La$_2$CCl [R$\bar{3}$m]; r2SCAN; net spin moment: 0.00 μB/atom
Zn5SeS4 [I-4]; G0W0 with spin-orbit coupling; calculated band gap E$_g$: 3.38 eV
Na$_5$Au$_4$Zn$_4$ [I4/m]; r2SCAN; rigidity modulus: 10 GPa; E: 28 GPa
Ba$_6$Ga$_7$O$_{16}$ [I$\bar{4}$3d]; r2SCAN; net spin moment: 0.00 μB/atom
Ag$_2$InGaTe$_4$ [I$\bar{4}$]; HSE06+D3; calculated minimum direct energy gap: 1.27 eV; calculated band gap including spin-orbit coupling: 1.03 eV; crystallographic density D$_x$: 6.15 g/cm3; formation energy with respect to competing phases: 2 meV/atom; vs experiment: AgGa0.5In0.5Te2 (alloy, I-42d): band gap 1.16 eV (film, 295 K, optical absorption edge)
AgCuHgSnTe4 [I-4]; derived from HSE06, and from the study of doping limits (r²SCAN+rVV10, against HSE06's band edges); width of the Fermi-level window between the doping limits: 0.35 eV
Ba$_3$Bi$_4$ [Fdd2]; r²SCAN+rVV10; ΔE$_f$: -0.97 eV/atom
Sr$_3$LaO$_4$ [C2/m]; r2SCAN; rigidity modulus: 60 GPa; E: 150 GPa
Sn$_5$Te$_6$ [R$\bar{3}$m]; vdW-DF-cx; V/N: 31.3 Å³/atom
Mo$_2$NiAs [C2/m]; r2SCAN; ΔE$_f$: -0.12 eV/atom
Ni$_3$Si$_2$ [Cmcm], compare: mixture; PBEsol against the same mixture relaxed again; E(compound) − E(competing-phase mixture) in PBEsol: 3 meV/atom
Zr$_2$Mn$_3$Ni [P6$_3$/mmc]; r2SCAN; calculated band gap E$_g$: 0.00 eV
Zn$_2$Sn$_2$BiP$_3$ [C2]; r²SCAN+rVV10; net spin moment: 0.00 μB/atom
Bi$_3$InO$_6$ [P$\bar{1}$], ISPIN = 1; r²SCANh; V/N: 16.6 Å³/atom
Mg$_{16}$Sn$_8$Ge$_8$P$_{31}$N(11$\bar{2}$) slab [P1]; r2SCAN (remark: perhaps lowered by a distortion); γ$_{surf}$: 0.89 J/m²
NpRu6Ga5 [Cmmm]; r2SCAN; equilibrium crystal shape (ECS) elongation: 1.05; equilibrium morphology flatness: 1.019; area-weighted mean surface energy from the Wulff construction: 1.65 J/m²; 5 nm particle formation energy: -0.197 eV/atom; Wulff crystal sphericity: 0.94